Simulation summary

When a neutral Te vacancy in HfPTe in C2/m (30-atom cell) is calculated with r2SCAN meta-GGA, the mean outward shift of the defect site's first shell of neighbours is 0.155 Å and the largest shift of a host atom is 0.195 Å. We ran HSE06 hybrid DFT on Ge on the Al site (GeAl) (4-fold site) in orthorhombic Al3ZnPd4La2 in #21 (1 in every 9 substituted) (remark: doubtful: it relaxed to a cell whose proportions differ from the given one's by over 8%) and found that its substitution energy is -0.2 eV. We ran AM05 on orthorhombic W2TaHfSi2 in #42 and found that its density of states within about 0.2 eV of the Fermi level is 0.723 states/eV per atom. We ran HISS on the (10-10) surface of MgCN2 in R-3m (5.6 Å film) (remark: doubtful: it includes the strain energy of another functional's geometry) and found that its surface energy is 1.1 J/m2. We ran PET-OMat-S (machine-learned potential) on Ag3ZnIn8 in Pm-3m and found that its shear modulus (Hill average) is 12.14 GPa, its Young's modulus (Hill average) is 32.98 GPa, its elastic constant C11 is 52.26 GPa, its elastic constant C12 is 31.94 GPa, its elastic constant C44 is 13.68 GPa and its Poisson's ratio (Hill average) is 0.358. We ran HSE06 hybrid DFT on a (010) film of Cu5Sb (about 8 Å thick, with Pb for the outermost Sb) (remark: doubtful) and found that its density of states within about 0.2 eV of the Fermi level is 0.240 states/eV per atom. We ran PBEsol+DMFT on hexagonal Cu3Pd3Cr in #176 (remark: not the ground state) and found that its calculated band gap is 0.0 eV. We ran PET-OMat-S+D3(BJ) (machine-learned potential) on Ti substituting for Cr in CrN in I4/mmm (1 in 16) and found that its substitution energy is -2.9 eV. Measurements on CuSe2Cl (P21/c) find a band gap of 1.45 eV. We ran HSE06+D3(BJ) on monoclinic CuSe2Cl in #14 and found that its calculated smallest direct gap is 1.648 eV. When a neutral B-on-Ga antisite defect (BGa) (site 1 of 4) in rhombohedral Ga4BAs3Sb2 in #160 (relative to the pure elements, supercell of 40 atoms) is calculated with r2SCAN meta-GGA, the formation energy is 2.0 eV. When Hf on the Zr site (HfZr) (site 2 of 2) in monoclinic WTa2Zr2C5 in #8 (1 in every 6 substituted) is calculated with r2SCAN meta-GGA, the density of states within about 0.4 eV of the Fermi level is 0.279 states/eV per atom. When a neutral N-on-As antisite defect (NAs) in monoclinic Al4NP2As in #8 (32-site supercell) is calculated with DFT (PBEsol), the calculated gap between filled and empty levels is 0.186 eV. When orthorhombic Sn4Pd5Ag6Cu in #42 is calculated with r2SCAN meta-GGA, the density is 10.43 g/cm³, the mean distance to the nearest neighbour is 2.802 Å, the lattice constant a is 9.350 Å, the lattice constant b is 11.87 Å, the lattice constant c is 9.858 Å and the mean distance from Cu to its 12 nearest neighbours is 2.860 Å. We ran DFT-LDA on rhombohedral Cu3Ag4 in #160 and found that its density of states within about 0.4 eV of the Fermi level is 0.269 states/eV per atom. When a neutral Ni-on-Mg antisite (site 2 of 3) in Mg6CrNiO8 in P4/mmm (32-atom cell) is calculated with PBEsol+DMFT, the largest lasting moment of a d shell in the paramagnet is 3.852 μB and the largest instantaneous moment of a d shell is 3.919 μB. We ran r2SCAN+rVV10 on rhombohedral Ta3SrBa3NaO12 in #166 and found that its formation energy is -3.2 eV/atom. When a neutral N vacancy (next to 5 Ta) in Ta2MoN3 in Pmc21 (24-atom cell, from the pure elements) is calculated with HSE06 hybrid DFT (remark: doubtful: it includes the strain energy of another functional's geometry), the formation energy is 3.3 eV. When Zn on the Ga site (ZnGa) in tetragonal GaNiPd in #129 (1 in every 8 substituted) is calculated with HSE06 hybrid DFT, the density of states within about 0.4 eV of the Fermi level is 0.384 states/eV per atom. When BaSrSbCl in R3m is calculated with rMS-RPBEl (remark: doubtful), the mean electron effective mass is 0.45 m_e. We ran DFT (PBEsol) on a neutral Hf interstitial in HfNb5C4 in P-1 (30-atom cell) (remark: doubtful: it relaxed to a cell whose proportions differ from the given one's by over 8%) and found that its density of states within about 0.4 eV of the Fermi level is 0.402 states/eV per atom. We ran r2SCAN meta-GGA on a (010)-oriented orthorhombic AgCaSb surface in #62 (thickness t = 9.1 Å) and found that its ionization energy is 3.8 eV. We ran DFT (PBEsol) on a neutral Au vacancy (next to 1 Au, 4 In and 3 Sn) in Au4In3Sn2Sb in P3m1 (30-atom cell, from the pure elements) and found that its formation energy is 1.0 eV. We ran DFT (PBEsol) on a neutral H interstitial (H_i) in tetragonal MgFr2H4 in #139 (relative to the pure elements, supercell of 35 atoms) and found that its formation energy is 2.3 eV. We ran SevenNet-l3i5 (machine-learned potential) on a (11-20)-oriented rhombohedral ZnCo2Y surface in #160 (thickness t = 8.0 Å) and found that its surface energy is 1.4 J/m2.